Simulation summary

compound  space group  case  functional  remark  calculated direct band gap [eV]  expt.
CdZnAsI  #160  -2% isotropic strain within the (0001) plane  r2SCAN  doubtful: the gap is so narrow that the bands may be crossed or inverted  0.035  -
WSSe  P-6m2  -  HSE06  -  1.430  WSSe (alloy, P63/mmc): optical gap = 1.77 eV (1 layer, micro-photoluminescence peak)
AlN  F-43m  +2.4% uniaxial strain along [111], other dimensions held  PBE0  -  6.118  AlN (F-43m): smallest direct gap = 5.93 eV (film, spectroscopic ellipsometry)
In₂GaAl₃Sb₆  #8  -  PBE0@PBE  -  1.289  -
α-GeTe  #160  -0.5% isotropic strain within the (112̄0) plane  HSE06@PBE  -  0.715  -
Hf₂ZrO₆  #139  pressure: 4 GPa  HSE06@PBE  -  5.553  -
Cu2InAlO4  P-3m1  -  HSE03  -  3.064  -
LaNbO4  P-4m2  on the lattice of YNbO4  PBEsol  -  1.245  unstrained LaNbO4 (monoclinic fergusonite, C2/c): band gap = 4.35 eV (powder, UV-vis diffuse reflectance)